DFT results

Crystal & Symmetry & Method & Result & observed \\
\hline
YBi2ScO6 & R3 & r²SCAN + SOC & spin splitting of the valence band 0.00 meV; conduction-band spin splitting 310 meV; conduction-band spin-splitting coefficient α 1.1 eV Å & - \\
Sr$_{6}$Ca$_{2}$Mn$_{5}$Fe$_{3}$O$_{24}$ & #3 & r²SCAN+U & volume 11 A^3/atom & - \\
Ni$_{2}$Ir & #12 & r2SCAN & DOS at E$_{F}$ with SOC 1.19 per eV per atom; cohesive energy per atom with spin-orbit coupling (SOC) 5.13 eV per atom & - \\
Ac$_{2}$PuO$_{6}$ & #58 & r²SCAN+U & mean atoms-in-molecules (AIM) charge on Ac 2.32 e; mean atoms-in-molecules (AIM) charge on Pu 2.65 e; mean atoms-in-molecules (AIM) charge on O -1.22 e & - \\
ordered Ti$_{3}$In$_{0.75}$Al$_{0.25}$ & #123 & r2SCAN & Ti 3d partial density of states at the Fermi level per eV per Ti atom 0.79; In 5s partial density of states at the Fermi level per eV per In atom 0.018; In 5p partial density of states at the Fermi level per eV per In atom 0.25; Al 3p partial density of states at the Fermi level per eV per Al atom 0.21 & - \\
C$_{11}$H$_{8}$O$_{3}$ & #15 & r²SCAN+rVV10 & ⟨V$_{Bader}$⟩(C) 10.3 Å3; ⟨V$_{Bader}$⟩(H) 6.2 Å3; ⟨V$_{Bader}$⟩(O) 15.3 Å3 & - \\
Cs$_{3}$BaNi$_{2}$F$_{9}$ & #164 & r²SCAN+U shifted to the HSE06 gap & direct-transition absorption onset at α = 1 × 10⁴ cm⁻¹ 6.60 eV; calculated optical absorption onset relative to E$_{g}$ 0.20 eV; direct-transition absorption onset at α = 10 × 10⁴ cm⁻¹ 6.69 eV; absorption coefficient at 589 nm from direct transitions 0.00 per μm; ideal solar cell efficiency η (thickness L = 0.5 μm, direct absorption) 0.0 % & - \\
Ca$_{2}$W$_{2}$N$_{5}$ & #12 & r2SCAN & mean atoms-in-molecules (AIM) charge on Ca 1.52 e; mean atoms-in-molecules (AIM) charge on W 2.35 e; mean atoms-in-molecules (AIM) charge on N -1.55 e & - \\
LiAlS3O6Cl4 & Pnma & r²SCAN+rVV10 & ⟨V$_{Bader}$⟩(Li) 3.1 Å3; ⟨V$_{Bader}$⟩(Al) 4.5 Å3; ⟨V$_{Bader}$⟩(S) 15.1 Å3; ⟨V$_{Bader}$⟩(Cl) 33.8 Å3; ⟨V$_{Bader}$⟩(O) 17.8 Å3 & - \\
ordered Hf$_{0.75}$Ti$_{0.25}$C & #221 & r2SCAN & formation energy from the elements -1.0 eV per atom & - \\
AsS$_{2}$ & #12 & r²SCAN+rVV10 & m$_{dh}$* 1.2 m_0; valence band effective density of states N$_{v}$ at 300 K 3.5e+19 cm⁻³; E(VB) − E(VB−1) 0.03 eV & - \\
Y$_{8}$PtP$_{3}$Se$_{4}$ & #166 & r2SCAN & volume 24 A^3/atom & - \\
Sc$_{6}$Se$_{5}$S & #12 & r2SCAN & absorption cross section per unit volume of a small sphere in water from 400 to 700 nm 30 μm²/μm³; absorption cross section per unit volume of a small sphere in water from 700 to 1350 nm 6.7 μm²/μm³ & - \\
Ba$_{2}$Pd$_{4}$In$_{3}$Sb & #115 & r2SCAN & ⟨V$_{Bader}$⟩(Ba) 26.6 Å3; ⟨V$_{Bader}$⟩(Pd) 24.6 Å3; ⟨V$_{Bader}$⟩(In) 22.6 Å3; ⟨V$_{Bader}$⟩(Sb) 27.3 Å3 & - \\
LaZn$_{3}$Ge$_{2}$ & #12 & r2SCAN & lightness (L*) 80; redness (a*) 2; CIE b* 0.00; metric chroma C*$_{ab}$ 2 & - \\
PdSn$_{4}$As$_{2}$ & #12 & HSE06 & calculated bandgap energy 0.0 eV & - \\
cubic potassium hexabromostannate & - & r²SCAN+rVV10 & formation energy from the elements -1.3 eV per atom & K2SnBr6 (phase not stated): formation enthalpy = -1218 kJ/mol (298 K) \\
NbW$_{7}$ & #123 & r2SCAN & intraband plasma frequency 6.10 eV; Fermi-surface rms average of v$_{F}$ 8.64 ×10⁵ m/s; bulk resistivity × electron mean free path 13.1 ×10⁻¹⁶ Ω m²; minimum plasma energy ħω_p 6.09 eV; ħω_p (max) 6.12 eV; resistivity scaling figure of merit ρλ for the best axis 12.3 ×10⁻¹⁶ Ω m² & - \\
ordered LaSb$_{0.5}$P$_{0.5}$ & #123 & r²SCAN+rVV10 & mean atoms-in-molecules (AIM) charge on La 1.65 e; mean atoms-in-molecules (AIM) charge on Sb -1.56 e; mean atoms-in-molecules (AIM) charge on P -1.74 e & - \\
elpasolite Cs$_{2}$NaPuCl$_{6}$ & - & r²SCAN+U & centroid of the occupied Cl 3p PDOS (E$_{VBM}$ = 0) -2.73 eV & - \\
ZnBeSe$_{2}$ & #156 & r2SCAN & number of 3d electrons per zinc atom in filled states 10; centroid of the occupied Zn 3d PDOS (E$_{VBM}$ = 0) -6.60 eV; number of 4p electrons per selenium atom in filled states 4.8; centroid of the occupied Se 4p PDOS (E$_{VBM}$ = 0) -2.86 eV & - \\
C$_{10}$H$_{17}$Cl$_{4}$N$_{3}$V & #2 & HSE06 & calculated minimum direct band gap 3.54 eV & - \\
Ca$_{2}$ZnN$_{2}$ & #139 & r2SCAN & number of 3d electrons per zinc atom in filled states 9.9; centroid of the occupied Zn 3d PDOS (E$_{VBM}$ = 0) -7.14 eV; number of 2p electrons per nitrogen atom in filled states 4.8; centroid of the occupied N 2p PDOS (E$_{VBM}$ = 0) -1.84 eV & - \\
NiRuGe4 & I4/mcm & r2SCAN & number of 3d electrons per nickel atom in filled states 8.9; centroid of the occupied Ni 3d PDOS (E$_{F}$ = 0) -2.15 eV; number of 4d electrons per ruthenium atom in filled states 7.5; centroid of the occupied Ru 4d PDOS (E$_{F}$ = 0) -2.96 eV; number of 4s electrons per germanium atom in filled states 1.4; centroid of the occupied Ge 4s PDOS (E$_{F}$ = 0) -8.78 eV & - \\
Ag3Ga2AlSe6 & I-4 & r2SCAN & elastic modulus c$_{16}$ 0.3 GPa & - \\
Zr$_{2}$Fe$_{3}$Ru & #194 & r2SCAN & imaginary part of the interband dielectric function at 3 eV 18; imaginary part of the interband dielectric function at 5 eV 11 & - \\
AuZn$_{5}$Ga$_{2}$ & #8 & r2SCAN & number of 5d electrons per gold atom in filled states 9.7; centroid of the occupied Au 5d PDOS (E$_{F}$ = 0) -5.17 eV; number of 3d electrons per zinc atom in filled states 10; centroid of the occupied Zn 3d PDOS (E$_{F}$ = 0) -7.77 eV; number of 4s electrons per gallium atom in filled states 1.6; centroid of the occupied Ga 4s PDOS (E$_{F}$ = 0) -6.53 eV & - \\
CaBeP & #194 & HSE06 & calculated bandgap energy 0.0 eV & - \\
Y3CTe2 & C2/c & r²SCAN+rVV10 & electric field gradient V$_{zz}$ at C 1.69 ×10²¹ V/m²; carbon electric field gradient (EFG) asymmetry parameter 0.10; electric field gradient V$_{zz}$ at Te 8.07 ×10²¹ V/m²; tellurium electric field gradient (EFG) asymmetry parameter 0.73 & - \\
Ti$_{2}$NiN & #63 & r2SCAN & R(450 nm) 52 %; R(550 nm) 55 %; R(633 nm) 51 %; R(650 nm) 51 % & - \\
Ni$_{20}$Sn$_{3}$B$_{6}$ & #225 & r2SCAN & volume 10 A^3/atom & volume = 10.26 Å³/atom (diffraction) \\
RbMnO$_{2}$ & #2 & r²SCAN+U & mean atoms-in-molecules (AIM) charge on Rb 0.84 e; mean atoms-in-molecules (AIM) charge on Mn 1.71 e; mean atoms-in-molecules (AIM) charge on O -1.28 e & - \\